[PBEsol] MoB4 in Immm, orthorhombic, (110) surface plane, 5.1 Å slab: E_surf = 2.32 J/m^2
[revPBE] BaScGeSi, (010) film, about 8 Å thick (on the ordered crystal's own axes), with Sn for the outermost Ge: work function Φ = 2.19 eV
[revPBE] MgLaAuAl in F-43m, cubic: bulk modulus B = 57 GPa
[CHGNet 0.3.0 (machine-learned potential)] ordered AlP0.4As0.6 in R3m, rhombohedral, (11-20) surface plane, 6.0 Å slab: E_surf = 0.49 J/m^2
[HSE06@PBE] SnPtS2Se2 in Pm, monoclinic, two-dimensional crystal, 2-layer stack: calculated VBM–CBM gap = 1.52 eV
[PBEsol] delafossite PdCoO2 in R-3m, rhombohedral, (11-20) surface plane, 7.0 Å slab: E_surf = 1.71 J/m^2
[r2SCAN] InGa2AlP4 in Cm, monoclinic, (010) surface plane, 5.9 Å slab: electron affinity (EA) = 4.40 eV
[LDA] VS2 in P-3m1, trigonal: near-Fermi-level density of states (DOS, window half-width ≈ 0.2 eV) = 0.654 states/eV per atom, Fermi velocity averaged over the Fermi surface = 3.591 10⁵ m/s
[PBEsol] wurtzite CdS in P63mc, neutral Cd vacancy, 36-atom cell (remark: doubtful): total spin moment ms of the cell = 0.486 μB, largest on-site spin moment = 0.070 μB
[HSE06@PBE] ordered Ga0.5Al0.5As in Pmn2_1, orthorhombic, (110) surface plane, 10.8 Å slab: electron affinity (EA) = 3.75 eV
[PBE] Te in P3_121, trigonal, (0001) surface plane, 6.0 Å slab (remark: doubtful: it includes the strain energy of another functional's geometry): E_surf = 0.19 J/m^2
[LDA (VWN)] PrHg2Cd in Fm-3m, cubic, aluminum-for-mercury substitution, doped with 25% aluminum (remark: not the ground state): near-Fermi-level density of states (DOS, window half-width ≈ 0.4 eV) = 2.209 states/eV per atom, DOS spin polarization near EF = 79.68 %, total spin moment ms of the cell = 4.682 μB, largest on-site spin moment = 2.142 μB
[revPBE+D3(BJ)] ordered GaP0.5As0.5 in Pmn2_1, orthorhombic, (100) surface plane, 5.9 Å slab: ionization potential (IP) = 5.39 eV
[r2SCAN] HgZn2SeTe2 in Cm, monoclinic, silver-for-mercury substitution, +4.5% biaxial strain in the (10-10) plane (indexed on the ordered cell), 1 in 4: calculated largest Eg near the Fermi energy = 0.377 eV, calculated highest occupied to lowest unoccupied eigenvalue gap = 0.000 eV
[revPBE] HfMoN2 in P-6m2, hexagonal, neutral oxygen interstitial, 36-atom supercell, referenced to the pure elements (remark: doubtful: it includes the strain energy of another functional's geometry): ΔEf = 0.52 eV
[PBEsol] InSbSe3, two-dimensional crystal: lattice parameter along the a axis = 3.960 Å, b = 6.860 Å, geometric thickness (center to center of the outermost atoms) = 6.689 Å
[PBEsol] Zr2RuC in P6_3/mmc, hexagonal, neutral zirconium self-interstitial, 32-atom supercell, referenced to the pure elements (remark: doubtful: the cell's symmetry or starting geometry may have kept it from a lower structure): ΔEf = 2.95 eV
[r2SCAN+D3(BJ)] CuAu-ordered GaSb0.5As0.5 in P-4m2, tetragonal (remark: doubtful: it includes the strain energy of another functional's geometry): ΔH_mix relative to GaAs (F-43m) and GaSb (F-43m) = 33.97 meV atom⁻¹
[WC] In3Sr in P6_3/mmc, hexagonal, (0001) surface plane, 10.0 Å slab (remark: doubtful): near-Fermi-level density of states (DOS, window half-width ≈ 0.2 eV) = 0.529 states/eV per atom
[LDA] ZrGeO4 in I41/a: mean atomic volume = 10.1 Å3/atom [observed: volume 10.41 Å³/atom (diffraction)]
[r2SCAN] Ag3In4Sb in Pm, monoclinic, lead-for-silver substitution (next to 1 Ag and 6 In), doped with 16.7% lead: near-Fermi-level density of states (DOS, window half-width ≈ 0.4 eV) = 0.353 states/eV per atom
[PBEsol] cubic ScN: mean atomic volume = 11.1 Å3/atom [observed: volume 10.94 Å³/atom (diffraction)]
[HSE06+D3(BJ)] rock-salt BaSe: calculated VBM–CBM gap = 2.72 eV [observed: band gap 3.7 eV]
[PBEsol] HfZrCN in R3m, rhombohedral, neutral helium interstitial, 28-atom supercell, referenced to the pure elements: ΔEf = 3.94 eV
[PBE+D3(BJ)] ordered GaTe0.5Se0.5 in P-6m2, hexagonal, sulfur-for-tellurium substitution, site fraction 1/8: substitutional energy = -0.86 eV
[PBEsol] TaAs in I4_1md, tetragonal: lattice parameter along the a axis = 3.427 Å, c-axis lattice parameter = 11.65 Å [observed: a = 3.431, c = 11.625 Å]
[PW91] CrB-type VB, (001) surface plane, 7.4 Å slab: near-Fermi-level density of states (DOS, window half-width ≈ 0.2 eV) = 0.431 states/eV per atom
[PBE+D3] Ga2AlN3 in P3m1, S substituting for N (next to 3 Al and 1 Ga), 1 in 12: substitutional energy = 2.06 eV
[PBE] Ni3Sn4 in C2/m, monoclinic, (001) surface plane, 5.0 Å slab: near-Fermi-level density of states (DOS, window half-width ≈ 0.2 eV) = 0.714 states/eV per atom
[PBE] α-GeTe in R3m, (11-20) surface, 6.2 Å film (remark: doubtful: it includes the strain energy of another functional's geometry): E_surf = 0.42 J/m^2
[PBEsol] Sn2Ge3SeTe4 in Cm, (010) surface, 4.2 Å film (remark: doubtful: the k-mesh, or the interpolation on it, may be too coarse): z_max − z_min of the slab's atomic positions = 2.309 Å, min. internuclear distance = 2.547 Å
[r2SCAN] Hf3S2Se2Te2, two-dimensional crystal: near-Fermi-level density of states (DOS, window half-width ≈ 0.4 eV) = 0.106 states/eV per atom